Relaxed structures from a DFT study of interstitial Ag in HfO2 (Pca21)

They can include metastable forms and reference structures, such as a clean host or a free molecule. Learned potentials proposed many of the starting structures, and made any amorphous part.

A periodic cell (AgHf32O64, charge -2, atomic moments summing to 0.8 μB), relaxed in r2SCAN with forces of up to 0.28 eV/Å left:
97
Lattice="10.4923 0 0 5.2462 -10.0601 0 5.2462 0 -10.1175" pbc="T T T"
Hf 16.051 -8.86 -10.109
Hf 10.796 -8.869 -10.007
Hf 8.047 -1.145 -10.045
Ag 13.556 -8.362 -9.566
O 9.625 -0.188 -9.057
O 19.852 -9.882 -8.863
O 11.885 -5.252 -8.922
O 17.142 -5.232 -8.902
O 14.482 -4.927 -8.907
O 9.273 -4.811 -8.878
O 12.079 -0.134 -8.859
O 6.633 -0.374 -8.687
O 11.238 -2.884 -8.351
O 8.54 -7.147 -8.279
O 5.914 -2.938 -8.288
O 8.583 -2.242 -8.273
O 13.847 -2.213 -8.311
O 16.421 -7.918 -8.231
O 11.07 -7.924 -8.118
Hf 18.264 -8.877 -7.584
Hf 10.305 -6.142 -7.598
Hf 7.668 -3.892 -7.609
Hf 12.967 -3.92 -7.609
Hf 10.387 -1.253 -7.569
Hf 5.087 -1.2 -7.568
Hf 15.469 -6.258 -7.533
Hf 12.754 -8.74 -7.237
O 13.527 -6.834 -7.171
O 14.312 -9.863 -6.405
O 6.455 -5.249 -6.359
O 11.68 -5.164 -6.35
O 9.076 -4.834 -6.357
O 11.732 -0.22 -6.356
O 9.077 -9.889 -6.325
O 14.406 -4.681 -6.296
O 6.385 -0.154 -6.202
O 7.236 -7.94 -5.778
O 9.834 -7.171 -5.789
O 7.172 -2.862 -5.778
O 12.397 -2.844 -5.835
O 4.57 -2.157 -5.735
O 9.781 -2.167 -5.747
O 15.234 -7.125 -5.561
O 12.396 -7.989 -5.328
Hf 15.94 -8.925 -5.11
Hf 8.046 -6.207 -5.105
Hf 13.395 -6.215 -5.1
Hf 10.68 -3.848 -5.051
Hf 8.028 -1.163 -5.063
Hf 13.305 -1.215 -5.083
Hf 5.426 -3.88 -5.05
Hf 10.574 -8.853 -4.928
O 14.533 -9.876 -3.851
O 9.284 -4.83 -3.853
O 9.252 -9.925 -3.797
O 6.716 -5.238 -3.811
O 11.956 -5.224 -3.842
O 14.595 -4.888 -3.776
O 11.904 -0.244 -3.82
O 6.65 -0.226 -3.748
O 5.943 -7.978 -3.372
O 8.662 -7.26 -3.402
O 5.971 -2.836 -3.271
O 3.343 -2.213 -3.289
O 8.604 -2.131 -3.261
O 11.213 -2.87 -3.245
O 11.161 -7.956 -3.095
O 13.868 -7.195 -3.139
Hf 7.687 -8.88 -2.62
Hf 12.978 -8.898 -2.553
Hf 10.362 -6.183 -2.586
Hf 7.693 -3.789 -2.601
Hf 5.183 -6.344 -2.457
Hf 12.997 -3.89 -2.535
Hf 5.076 -1.161 -2.515
Hf 10.356 -1.148 -2.525
O 9.147 -4.711 -1.375
O 14.352 -9.878 -1.31
O 9.089 -9.822 -1.324
O 6.995 -7.474 -1.258
O 11.744 -5.216 -1.308
O 6.423 -5.03 -1.342
O 3.85 -4.865 -1.268
O 6.488 -0.216 -1.251
O 1.248 -0.135 -1.258
O 9.853 -7.091 -0.842
O 4.507 -2.205 -0.808
O 12.491 -7.895 -0.7
O 1.936 -2.864 -0.717
O 7.201 -2.827 -0.724
O 9.85 -2.145 -0.716
O 4.592 -7.185 -0.596
Hf 8.003 -5.955 -0.209
Hf 13.306 -6.185 -0.011
Hf 10.711 -3.857 -0.016
Hf 5.386 -3.81 -0.034
Hf 8.1 -1.154 -0.011

A periodic cell (AgHf32O64, atomic moments summing to 0.9 μB), relaxed in r2SCAN with forces of up to 0.15 eV/Å left:
97
Lattice="10.4923 0 0 5.2462 -10.0601 0 5.2462 0 -10.1175" pbc="T T T"
Hf 18.521 -6.199 -10.107
Hf 15.926 -3.857 -10.11
Hf 10.608 -3.816 -10.103
Hf 8.047 -1.228 -10.072
Hf 10.654 -8.908 -10.044
Ag 13.392 -8.518 -9.83
O 9.507 -0.065 -8.97
O 11.859 -5.215 -8.855
O 17.121 -5.246 -8.851
O 14.488 -4.819 -8.877
O 12.019 -0.168 -8.867
O 19.811 -9.897 -8.847
O 9.254 -4.847 -8.849
O 6.633 -0.35 -8.719
O 16.412 -7.921 -8.314
O 8.534 -7.19 -8.292
O 5.928 -2.921 -8.287
O 11.214 -2.875 -8.313
O 8.583 -2.261 -8.313
O 13.824 -2.193 -8.289
O 11.097 -7.918 -8.211
O 13.736 -7.083 -8.076
Hf 18.216 -8.89 -7.575
Hf 10.285 -6.186 -7.571
Hf 15.54 -6.228 -7.589
Hf 7.668 -3.896 -7.574
Hf 12.944 -3.876 -7.565
Hf 5.07 -1.215 -7.557
Hf 10.345 -1.248 -7.554
Hf 12.787 -8.857 -7.37
O 14.274 -9.922 -6.373
O 11.693 -0.221 -6.351
O 9.05 -9.905 -6.326
O 6.437 -5.253 -6.304
O 11.7 -5.234 -6.316
O 9.066 -4.853 -6.316
O 14.337 -4.827 -6.301
O 6.378 -0.169 -6.232
O 7.155 -7.915 -5.801
O 9.769 -7.212 -5.798
O 15.013 -7.231 -5.785
O 7.148 -2.87 -5.779
O 12.385 -2.878 -5.79
O 4.531 -2.21 -5.756
O 9.768 -2.201 -5.746
O 12.364 -7.879 -5.623
Hf 15.881 -8.924 -5.132
Hf 8.028 -6.223 -5.064
Hf 13.284 -1.217 -5.074
Hf 10.593 -8.865 -4.979
Hf 13.341 -6.192 -5.008
Hf 5.41 -3.896 -5.031
Hf 10.661 -3.884 -5.032
Hf 8.016 -1.2 -5.039
O 9.249 -9.922 -3.823
O 14.521 -9.888 -3.828
O 6.7 -5.244 -3.763
O 11.921 -5.24 -3.781
O 9.288 -4.866 -3.793
O 14.576 -4.894 -3.76
O 6.648 -0.199 -3.774
O 11.878 -0.246 -3.826
O 5.926 -7.928 -3.432
O 8.652 -7.279 -3.358
O 5.969 -2.848 -3.27
O 3.333 -2.216 -3.272
O 11.191 -7.924 -3.167
O 13.86 -7.219 -3.199
O 11.199 -2.884 -3.23
O 8.587 -2.156 -3.237
Hf 7.646 -8.897 -2.656
Hf 12.978 -8.914 -2.549
Hf 10.32 -6.221 -2.515
Hf 12.97 -3.892 -2.515
Hf 7.679 -3.819 -2.548
Hf 5.065 -1.176 -2.545
Hf 10.343 -1.172 -2.532
Hf 5.184 -6.329 -2.426
O 9.102 -9.868 -1.348
O 14.354 -9.876 -1.279
O 6.949 -7.46 -1.264
O 11.695 -5.236 -1.26
O 6.415 -5.054 -1.26
O 9.084 -4.793 -1.302
O 6.506 -0.245 -1.275
O 1.231 -0.134 -1.261
O 3.824 -4.877 -1.248
O 4.514 -2.194 -0.783
O 12.453 -7.906 -0.73
O 9.781 -7.167 -0.669
O 1.924 -2.884 -0.716
O 7.179 -2.845 -0.694
O 9.829 -2.164 -0.714
O 4.527 -7.215 -0.631
Hf 7.972 -5.971 -0.055
Hf 10.827 -8.939 -0.016
Hf 8.08 -1.189 0

A periodic cell (AgHf64O128, charge -5), relaxed in r2SCAN with forces of up to 0.14 eV/Å left:
193
Lattice="0 10.0601 10.1175 0 10.0601 -10.1175 -10.4923 10.0601 0" pbc="T T T"
O -3.852 14.909 -8.873
O -6.482 15.28 -8.868
O -1.253 10.285 -8.813
O -9.119 19.928 -8.832
O -1.929 12.92 -8.295
O -7.223 18.046 -8.094
Hf -5.431 13.922 -7.605
Hf -8.076 16.284 -7.649
Hf -0.241 8.889 -7.525
Hf -2.812 11.226 -7.532
O -6.653 15.289 -6.351
O -1.459 10.233 -6.277
O -4.028 14.897 -6.342
O -9.301 19.921 -6.312
O -3.346 12.267 -5.787
O -5.932 12.903 -5.781
O -0.699 12.904 -5.795
O -8.566 22.272 -5.756
O -0.713 7.896 -5.686
O -8.515 17.229 -5.74
O -3.279 17.232 -5.734
O -5.89 17.971 -5.722
Hf -7.673 13.911 -5.086
Hf -2.439 13.919 -5.095
Hf -10.275 16.26 -5.092
Hf -5.052 16.264 -5.085
Hf -7.67 18.926 -5.078
Hf -10.329 21.272 -5.054
Hf -5.092 11.19 -5.006
Hf -2.53 8.735 -4.876
O -1.031 5.106 -3.903
O -3.658 10.126 -3.856
O -4.055 7.687 -3.788
O -6.371 10.043 -3.753
O -8.98 14.9 -3.798
O -3.791 14.901 -3.825
O -6.401 15.263 -3.817
O -1.145 15.321 -3.834
O -9.027 19.927 -3.795
O -3.792 19.899 -3.793
O -6.417 20.303 -3.801
O -1.121 10.219 -3.75
O -9.045 25.047 -3.749
O -7.124 12.856 -3.271
O -1.889 12.954 -3.288
O -9.729 17.255 -3.266
O -4.501 17.259 -3.253
O -7.126 17.946 -3.26
O -9.785 22.304 -3.258
O -4.531 12.263 -3.212
O -1.804 17.909 -3.196
O -7.184 22.93 -3.226
O -1.774 7.85 -3.121
Hf -2.772 16.244 -2.553
Hf -8.012 16.266 -2.557
Hf -5.392 18.948 -2.553
Hf -0.148 3.868 -2.547
Hf -2.997 6.326 -2.456
Hf -0.1 8.873 -2.517
Hf -8.032 11.2 -2.505
Hf -2.713 11.28 -2.518
Hf -5.406 13.913 -2.534
Hf -0.14 13.947 -2.542
Hf -8.027 21.282 -2.527
Hf -5.478 8.909 -2.27
O -1.414 5.255 -1.331
O -3.938 9.87 -1.267
O -9.271 14.912 -1.296
O -4.031 14.918 -1.314
O -1.446 15.249 -1.298
O -6.66 15.286 -1.304
O -9.249 19.926 -1.253
O -4.04 19.921 -1.268
O -6.645 20.294 -1.279
O -6.762 25.21 -1.255
O -1.36 10.269 -1.244
O -6.545 10.456 -1.204
O -9.331 24.894 -1.181
O -0.718 12.885 -0.757
O -8.569 17.265 -0.755
O -5.937 17.94 -0.771
O -0.709 2.881 -0.713
O -0.666 7.929 -0.67
O -3.332 12.245 -0.723
O -8.591 12.262 -0.716
O -5.908 12.989 -0.675
O -3.289 17.259 -0.738
O -8.581 22.265 -0.727
O -3.318 22.267 -0.726
O -5.979 22.915 -0.681
O -3.29 7.193 -0.581
O -0.683 18.096 -0.488
O -5.783 8.133 -0.23
Hf -5.102 6.215 -0.052
O -8.435 27.098 -0.064
Hf -2.448 3.872 -0.029
Hf -7.688 8.893 0.037
Hf -2.411 8.919 0.022
Hf -10.364 11.249 0.036
Hf -5.046 11.259 0.022
Hf -7.695 13.913 -0.032
Hf -2.441 13.907 -0.021
Hf -10.342 16.257 -0.049
Hf -5.069 16.266 -0.041
Hf -7.688 18.943 -0.022
Hf -2.479 18.976 0.027
Hf -10.301 21.293 0.009
Hf -5.058 21.287 0.017
Hf -7.745 23.955 0.037
Hf -10.351 26.38 0.034
O -1.227 5.219 1.221
O -9.104 14.878 1.218
O -3.861 14.874 1.19
O -1.247 15.242 1.221
O -6.46 15.275 1.198
O -3.82 9.887 1.269
O -1.194 10.245 1.281
O -6.489 10.313 1.295
O -9.062 19.903 1.256
O -3.845 19.936 1.287
O -6.462 20.311 1.269
O -9.142 24.896 1.308
O -9.807 17.24 1.744
O -4.55 17.256 1.729
O -7.15 17.913 1.698
O -1.936 7.899 1.824
O -9.794 12.229 1.836
O -4.531 12.231 1.822
O -7.199 12.922 1.769
O -1.916 12.895 1.784
O -1.944 17.951 1.804
O -9.786 22.278 1.786
O -4.541 22.302 1.8
O -4.561 7.152 1.93
O -7.172 22.962 1.857
O -9.907 27.26 2.037
Hf -8.025 16.246 2.429
Hf -2.778 16.225 2.426
Hf -0.19 3.855 2.506
Hf -2.812 6.21 2.512
Hf -5.432 8.875 2.499
Hf -0.157 8.862 2.525
Hf -8.04 11.228 2.548
Hf -5.456 13.9 2.495
Hf -0.16 13.903 2.523
Hf -5.447 18.945 2.53
Hf -2.79 11.23 2.563
Hf -8.049 21.245 2.592
O -3.999 14.828 3.712
O -6.684 15.249 3.695
O -1.398 15.273 3.734
O -9.405 20.006 3.743
O -1.404 5.201 3.752
O -4.057 9.865 3.791
O -6.67 10.222 3.799
O -1.467 10.203 3.803
O -9.269 14.871 3.771
O -4.119 19.954 3.799
O -6.738 20.234 3.846
O -9.259 24.936 3.796
O -8.577 17.291 4.094
O -3.271 17.259 4.096
O -5.996 12.808 4.2
O -5.977 17.879 4.18
O -0.711 7.841 4.285
O -0.7 12.875 4.297
O -8.572 22.314 4.33
O -3.313 12.225 4.36
Hf -4.953 16.295 4.878
Hf -5.07 11.23 5.033
Hf -10.239 16.258 4.981
Hf -2.399 8.865 5.088
Hf -7.666 13.908 5.087
Hf -2.395 13.937 5.057
Hf -10.306 21.275 5.097
Hf -7.691 18.674 5.261
O -6.031 14.755 5.975
O -1.173 10.213 6.327
O -3.632 15.04 6.28
O -8.966 20.047 6.262
O -9.457 17.597 6.4
O -4.511 12.216 6.844
O -1.895 12.889 6.858
O -9.757 22.321 6.874
Ag -6.038 16.645 7.145
Hf -2.753 11.207 7.576
Hf -5.376 13.852 7.646
Hf -0.088 8.744 7.739
Hf -8.469 16.508 7.907
O -7.627 18.429 8.123
O -1.434 10.258 8.87
O -3.965 14.784 8.886
O -9.348 20.041 8.891

A periodic cell (AgHf64O128, charge -4, atomic moments summing to 0.8 μB), relaxed in r2SCAN with forces of up to 0.11 eV/Å left:
193
Lattice="0 10.0601 10.1175 0 10.0601 -10.1175 -10.4923 10.0601 0" pbc="T T T"
O -1.222 10.23 -8.875
O -6.46 15.315 -8.921
O -9.105 19.916 -8.851
O -3.903 14.782 -8.832
O -1.889 12.856 -8.27
O -7.209 17.985 -8.248
Hf -0.183 8.874 -7.618
Hf -2.815 11.227 -7.584
Hf -5.427 13.938 -7.628
Hf -8.029 16.255 -7.629
O -4.022 14.898 -6.353
O -6.651 15.275 -6.363
O -1.424 10.247 -6.344
O -9.303 19.908 -6.342
O -0.712 7.869 -5.863
O -3.336 12.23 -5.79
O -5.956 12.907 -5.781
O -8.56 17.24 -5.813
O -8.581 22.258 -5.789
O -0.708 12.905 -5.748
O -3.317 17.204 -5.659
O -5.941 17.957 -5.748
Hf -2.478 8.878 -5.118
Hf -7.691 13.918 -5.069
Hf -2.451 13.925 -5.086
Hf -10.335 16.257 -5.116
Hf -5.061 16.258 -5.084
Hf -7.711 18.917 -5.061
Hf -10.328 21.265 -5.056
Hf -5.074 11.221 -5.025
O -1.188 5.191 -3.888
O -3.772 9.887 -3.805
O -6.433 10.235 -3.778
O -1.186 10.22 -3.796
O -9.09 14.877 -3.798
O -3.847 14.888 -3.823
O -6.468 15.265 -3.83
O -1.222 15.28 -3.824
O -9.061 19.934 -3.823
O -3.835 19.913 -3.807
O -6.454 20.283 -3.794
O -9.102 24.922 -3.78
O -1.91 7.835 -3.452
O -9.782 17.28 -3.375
O -4.538 12.256 -3.263
O -7.173 12.904 -3.26
O -1.942 12.912 -3.259
O -7.166 17.924 -3.272
O -9.803 22.285 -3.27
O -7.175 22.936 -3.286
O -4.587 17.225 -3.215
O -1.979 17.965 -3.199
Hf -2.924 6.228 -2.726
Hf -0.245 8.801 -2.56
Hf -5.432 13.919 -2.558
Hf -0.199 13.903 -2.553
Hf -8.092 16.254 -2.561
Hf -2.814 16.256 -2.557
Hf -0.194 3.85 -2.497
Hf -8.034 11.203 -2.529
Hf -2.809 11.219 -2.498
Hf -5.431 18.928 -2.537
Hf -8.077 21.276 -2.54
Hf -5.321 8.729 -2.358
O -1.824 4.712 -1.612
O -6.822 25.233 -1.37
O -3.815 7.643 -1.306
O -4.167 10.093 -1.312
O -1.443 10.101 -1.254
O -4.07 14.905 -1.302
O -6.699 15.299 -1.292
O -1.455 15.257 -1.296
O -9.326 19.944 -1.305
O -4.062 19.92 -1.277
O -6.681 20.315 -1.276
O -9.371 24.947 -1.264
O -6.722 10.217 -1.238
O -9.324 14.959 -1.203
O -8.604 17.417 -0.909
O -3.343 22.289 -0.751
O -0.68 2.805 -0.694
O -8.568 12.225 -0.723
O -3.339 12.266 -0.704
O -5.971 12.945 -0.749
O -0.734 12.855 -0.74
O -3.343 17.252 -0.73
O -0.731 17.948 -0.726
O -5.969 17.964 -0.701
O -8.598 22.295 -0.748
O -5.966 22.964 -0.728
O -8.618 27.308 -0.73
O -6.076 7.86 -0.585
Ag -1.829 6.614 -0.465
Hf -7.755 8.87 0.005
Hf -10.33 11.211 -0.004
Hf -5.143 11.263 0.003
Hf -7.723 13.924 -0.01
Hf -2.456 13.91 -0.01
Hf -5.092 16.259 -0.033
Hf -2.471 18.943 -0.027
Hf -7.702 19 0.01
Hf -10.314 21.246 0.015
Hf -5.074 21.301 -0.017
Hf -7.727 23.987 -0.028
Hf -10.341 26.327 -0.031
Hf -2.473 3.803 0.055
Hf -4.877 6.318 0.065
Hf -2.35 8.941 0.238
Hf -9.921 16.488 0.367
O -0.235 8.366 0.566
O -3.842 14.908 1.203
O -6.43 15.266 1.233
O -1.21 15.286 1.219
O -3.827 19.922 1.25
O -9.089 24.97 1.239
O -1.089 5.087 1.263
O -3.918 9.863 1.261
O -6.501 10.262 1.276
O -1.309 10.467 1.319
O -8.984 20.061 1.278
O -6.42 20.332 1.256
O -9.005 14.833 1.374
O -9.777 12.198 1.808
O -4.539 12.235 1.801
O -7.151 12.88 1.774
O -4.566 17.257 1.768
O -1.93 17.938 1.765
O -7.207 18.023 1.833
O -9.776 22.328 1.798
O -4.547 22.275 1.797
O -7.162 22.999 1.8
O -9.794 27.317 1.781
O -1.966 12.994 1.855
O -4.595 7.178 1.955
O -2.09 8.141 2.312
Hf -2.775 6.226 2.471
Hf -5.453 8.909 2.549
Hf -8.053 11.215 2.525
Hf -2.822 11.259 2.548
Hf -5.429 13.898 2.492
Hf -0.173 13.923 2.498
Hf -2.797 16.249 2.469
O -9.892 17.047 2.456
Hf -5.421 18.95 2.507
Hf -0.122 3.83 2.56
Hf -0.186 8.893 2.576
Hf -7.991 16.301 2.62
Hf -8.008 21.329 2.569
O -4.013 14.869 3.704
O -1.409 15.286 3.732
O -1.391 5.223 3.773
O -4.054 9.887 3.795
O -6.68 10.234 3.804
O -1.384 10.311 3.82
O -6.631 15.202 3.758
O -9.246 19.929 3.81
O -4.06 19.922 3.789
O -6.637 20.309 3.8
O -9.27 24.95 3.768
O -9.231 14.827 3.854
O -3.338 17.253 4.224
O -5.988 17.895 4.234
O -5.962 12.882 4.307
O -0.674 12.92 4.292
O -3.344 12.226 4.352
O -8.578 22.294 4.363
O -0.647 7.976 4.554
O -8.464 17.187 4.575
Hf -5.101 16.209 4.932
Hf -2.442 8.868 5.017
Hf -2.409 13.895 5.016
Hf -10.3 16.271 5.018
Hf -5.088 11.231 5.08
Hf -7.714 13.89 5.059
Hf -7.644 18.95 5.12
Hf -10.332 21.288 5.076
O -3.873 14.829 6.223
O -1.218 10.222 6.324
O -6.472 15.265 6.259
O -9.078 19.907 6.331
O -4.595 17.275 6.567
O -1.875 12.813 6.729
O -4.559 12.214 6.883
O -9.844 17.218 6.92
O -9.795 22.263 6.89
O -7.144 17.952 6.953
Hf -0.202 8.861 7.566
Hf -2.796 11.224 7.551
Hf -5.464 13.932 7.582
Hf -8.077 16.257 7.557
O -1.443 10.242 8.838
O -4.229 15.043 8.786
O -9.32 19.916 8.845

A periodic cell (AgHf32O64, charge -4, net moment 1 μB), relaxed in HSE06 with forces of up to 0.12 eV/Å left:
97
Lattice="10.4923 0 0 5.2462 -10.0601 0 5.2462 0 -10.1175" pbc="T T T"
Hf 13.242 -6.28 -10.106
Hf 10.872 -3.763 -10.077
Hf 7.948 -1.201 -10.095
Hf 13.338 -1.162 -9.903
Hf 16.275 -3.662 -9.839
O 15.5 -1.696 -9.672
O 9.333 -4.822 -8.971
O 14.513 -9.863 -8.855
O 11.86 -5.34 -8.855
O 14.678 -4.995 -8.931
O 11.834 -0.217 -8.866
O 19.676 -9.693 -8.808
O 17.227 -5.276 -8.83
O 6.696 -0.114 -8.827
O 11.227 -7.907 -8.348
O 16.485 -7.92 -8.343
O 13.871 -7.258 -8.303
O 8.573 -7.163 -8.292
O 11.148 -2.887 -8.204
O 8.506 -2.059 -8.197
O 13.665 -1.935 -7.909
O 5.865 -3.094 -7.765
Hf 10.341 -6.225 -7.662
Hf 12.99 -3.849 -7.7
Hf 12.963 -8.895 -7.564
Hf 18.19 -8.886 -7.564
Hf 15.642 -6.249 -7.608
Hf 7.798 -3.86 -7.592
Hf 5.075 -1.174 -7.607
Hf 10.316 -1.138 -7.579
O 6.58 -5.319 -6.375
O 11.786 -5.261 -6.398
O 9.181 -4.881 -6.415
O 14.381 -4.875 -6.439
O 14.379 -9.851 -6.297
O 9.135 -9.836 -6.289
O 6.501 -0.231 -6.32
O 11.723 -0.203 -6.338
O 7.177 -7.913 -5.8
O 12.436 -7.921 -5.786
O 9.855 -7.237 -5.838
O 15.078 -7.229 -5.785
O 12.484 -2.94 -5.76
O 9.836 -2.186 -5.838
O 7.327 -2.983 -5.656
O 4.616 -2.13 -5.726
Hf 5.447 -3.883 -5.261
Hf 10.709 -3.887 -5.181
Hf 8.115 -6.256 -5.128
Hf 13.327 -6.223 -5.13
Hf 8.109 -1.194 -5.058
Hf 13.364 -1.225 -5.078
Hf 10.688 -8.937 -5.005
Hf 15.951 -8.942 -4.976
O 6.627 -5.342 -3.897
O 9.302 -4.866 -3.922
O 14.532 -4.872 -3.927
O 12.092 -0.113 -3.88
O 11.899 -5.277 -3.849
O 6.789 -0.188 -3.809
O 9.429 -9.99 -3.741
O 14.661 -9.996 -3.729
O 5.864 -2.931 -3.486
O 11.174 -2.868 -3.45
O 8.662 -7.351 -3.429
O 8.594 -2.223 -3.352
O 11.242 -7.895 -3.257
O 13.842 -7.273 -3.336
O 3.335 -2.231 -3.261
O 5.979 -7.899 -3.232
Hf 7.58 -3.866 -2.798
Hf 7.752 -8.936 -2.553
Hf 5.04 -6.206 -2.591
Hf 12.884 -3.891 -2.639
Hf 12.972 -8.937 -2.508
Hf 10.306 -6.215 -2.546
Hf 5.122 -1.373 -2.382
Hf 10.293 -1.492 -2.3
O 8.642 -5.371 -1.659
O 3.642 -4.97 -1.432
O 6.263 -5.119 -1.332
O 6.654 -2.402 -1.258
O 1.153 -0.137 -1.333
O 6.327 -0.004 -1.337
O 14.278 -10.053 -1.227
O 9.01 -9.969 -1.234
O 11.579 -5.136 -1.247
O 12.113 -2.597 -1.136
O 4.528 -7.276 -0.771
O 9.785 -7.274 -0.764
O 7.145 -7.914 -0.746
O 12.428 -7.867 -0.733
O 4.295 -2.317 -0.639
Ag 8.601 -3.505 -0.491
Hf 5.403 -8.947 -0.018
Hf 10.626 -8.893 -0.014
Hf 13.294 -6.203 -0.033

A periodic cell (AgHf32O64, charge -5), relaxed in HSE06 with forces of up to 0.28 eV/Å left:
97
Lattice="10.4923 0 0 5.2462 -10.0601 0 5.2462 0 -10.1175" pbc="T T T"
Hf 10.638 -8.871 -10.075
Hf 15.912 -8.849 -10.078
Hf 8.04 -1.153 -10.099
Hf 13.274 -1.095 -10.068
O 17.02 -5.296 -8.887
O 11.811 -5.235 -8.917
O 9.226 -4.848 -8.946
O 14.421 -4.834 -8.944
O 14.47 -9.801 -8.799
O 19.706 -9.8 -8.797
O 6.61 -0.204 -8.824
O 11.867 -0.167 -8.835
O 11.169 -7.89 -8.298
O 16.422 -7.877 -8.31
O 8.524 -7.193 -8.283
O 13.751 -7.199 -8.34
O 11.113 -2.916 -8.273
O 13.738 -2.127 -8.308
O 5.783 -2.942 -8.151
O 8.507 -2.083 -8.213
Hf 7.657 -3.839 -7.789
Hf 12.903 -3.857 -7.709
Hf 10.278 -6.191 -7.641
Hf 15.493 -6.21 -7.64
Hf 4.995 -1.153 -7.569
Hf 10.249 -1.19 -7.583
Hf 12.915 -8.907 -7.509
Hf 18.141 -8.901 -7.471
O 6.489 -5.298 -6.405
O 11.716 -5.252 -6.366
O 9.077 -4.837 -6.449
O 14.303 -4.837 -6.442
O 11.509 -0.076 -6.378
O 14.174 -9.964 -6.251
O 6.312 -0.136 -6.329
O 8.949 -9.941 -6.232
O 7.267 -2.89 -5.993
O 12.449 -2.847 -5.989
O 14.953 -7.325 -5.932
O 4.529 -2.176 -5.856
O 12.369 -7.861 -5.766
O 9.774 -7.234 -5.841
O 9.796 -2.202 -5.772
O 7.135 -7.856 -5.739
Hf 5.551 -3.805 -5.3
Hf 10.745 -3.858 -5.16
Hf 8.08 -6.167 -5.111
Hf 13.311 -6.185 -5.064
Hf 10.629 -8.908 -5.013
Hf 15.848 -8.922 -5.026
Hf 8.033 -1.343 -4.859
Hf 13.301 -1.48 -4.793
O 14.97 -5.341 -4.179
O 9.48 -4.938 -3.962
O 12.052 -10.025 -3.862
O 6.858 -5.091 -3.84
O 12.02 -5.104 -3.764
O 6.49 -2.365 -3.765
O 12.006 -0.078 -3.848
O 9.345 -10.038 -3.728
O 14.61 -9.972 -3.735
O 11.574 -2.525 -3.726
O 8.596 -7.248 -3.289
O 13.826 -7.244 -3.27
O 5.972 -7.874 -3.242
O 11.185 -7.838 -3.231
O 8.84 -2.317 -3.124
Ag 4.485 -3.479 -3.013
Hf 10.322 -6.16 -2.553
Hf 7.714 -8.909 -2.525
Hf 13.009 -8.881 -2.526
Hf 5.117 -6.237 -2.5
Hf 7.48 -3.738 -2.462
Hf 10.465 -1.317 -2.375
Hf 5.018 -1.146 -2.286
Hf 12.548 -3.626 -2.236
O 2.853 -1.685 -2.029
O 9.021 -4.811 -1.377
O 3.711 -4.96 -1.306
O 6.529 -0.192 -1.266
O 14.344 -9.843 -1.233
O 9.181 -9.668 -1.2
O 6.506 -5.312 -1.248
O 11.66 -5.283 -1.228
O 1.187 -0.086 -1.201
O 7.135 -7.876 -0.731
O 12.387 -7.91 -0.719
O 4.493 -7.231 -0.696
O 9.791 -7.136 -0.688
O 7.216 -2.859 -0.588
O 9.841 -1.983 -0.456
O 4.702 -1.905 -0.297
Hf 8.028 -6.194 -0.054
Hf 5.364 -3.825 -0.097
O 2.063 -3.108 -0.084
Hf 13.215 -6.217 -0.002
Hf 10.595 -3.808 -0.024

A periodic cell (AgHf32O64, charge -4, net moment 3 μB), relaxed in HSE06 with forces of up to 0.11 eV/Å left:
97
Lattice="10.4923 0 0 5.2462 -10.0601 0 5.2462 0 -10.1175" pbc="T T T"
Hf 10.772 -8.874 -10.062
Hf 15.975 -3.832 -10.111
Hf 8.022 -1.09 -10.042
Ag 13.549 -8.287 -9.425
O 9.603 -0.176 -9.061
O 11.86 -5.221 -8.951
O 19.799 -9.851 -8.876
O 17.129 -5.214 -8.927
O 14.45 -4.906 -8.883
O 9.24 -4.801 -8.887
O 12.034 -0.135 -8.87
O 6.559 -0.349 -8.684
O 11.063 -7.865 -8.286
O 8.502 -7.13 -8.28
O 11.194 -2.879 -8.329
O 8.531 -2.226 -8.266
O 13.794 -2.199 -8.304
O 16.392 -7.928 -8.242
O 5.881 -2.933 -8.235
Hf 18.233 -8.874 -7.609
Hf 10.298 -6.134 -7.641
Hf 7.634 -3.905 -7.605
Hf 12.929 -3.932 -7.621
Hf 5.025 -1.2 -7.566
Hf 10.334 -1.241 -7.563
Hf 15.314 -6.33 -7.549
Hf 12.56 -8.78 -7.138
O 13.362 -6.86 -7.076
O 14.281 -9.896 -6.391
O 6.409 -5.296 -6.4
O 11.631 -5.151 -6.357
O 9.051 -4.839 -6.37
O 11.711 -0.239 -6.363
O 9.05 -9.904 -6.343
O 14.355 -4.728 -6.294
O 6.39 -0.34 -6.142
O 7.199 -7.972 -5.795
O 9.839 -7.149 -5.828
O 12.366 -2.863 -5.818
O 7.174 -2.95 -5.734
O 4.524 -2.205 -5.742
O 9.754 -2.183 -5.745
O 15.19 -7.152 -5.564
Hf 8.013 -6.237 -5.153
Hf 15.892 -8.961 -5.122
O 12.523 -8.136 -5.108
Hf 5.406 -3.924 -5.071
Hf 10.645 -3.861 -5.054
Hf 13.286 -1.229 -5.088
Hf 13.346 -6.243 -5.047
Hf 8 -1.202 -5.039
Hf 10.577 -8.84 -4.935
O 11.898 -5.229 -3.85
O 9.214 -4.832 -3.867
O 9.229 -9.977 -3.824
O 14.501 -9.899 -3.84
O 6.658 -5.307 -3.837
O 14.548 -4.896 -3.78
O 11.868 -0.264 -3.831
O 6.613 -0.266 -3.714
O 8.65 -7.348 -3.504
O 16.393 -8.009 -3.37
O 5.948 -2.885 -3.274
O 3.314 -2.228 -3.283
O 11.184 -2.887 -3.238
O 8.588 -2.165 -3.224
O 11.111 -7.938 -3.052
O 13.848 -7.157 -3.078
Hf 7.677 -8.901 -2.634
Hf 12.923 -8.88 -2.592
Hf 10.247 -6.165 -2.562
Hf 7.683 -3.886 -2.592
Hf 5.173 -6.354 -2.46
Hf 12.962 -3.906 -2.539
Hf 5.06 -1.193 -2.534
Hf 10.316 -1.171 -2.513
O 9.091 -9.802 -1.34
O 14.333 -9.844 -1.327
O 11.749 -5.233 -1.316
O 6.369 -5.021 -1.338
O 3.837 -4.841 -1.268
O 9.26 -4.509 -1.292
O 1.252 -0.158 -1.276
O 6.472 -0.214 -1.256
O 6.966 -7.523 -1.241
O 9.819 -7.077 -0.831
O 4.482 -2.177 -0.794
O 12.469 -7.91 -0.684
O 1.926 -2.843 -0.721
O 7.177 -2.824 -0.71
O 4.568 -7.174 -0.609
O 9.873 -2.051 -0.642
Hf 8.04 -5.932 -0.309
Hf 10.761 -8.86 -0.02
Hf 13.277 -6.18 -0.034
Hf 5.363 -3.792 -0.028
Hf 8.073 -1.141 -0.026
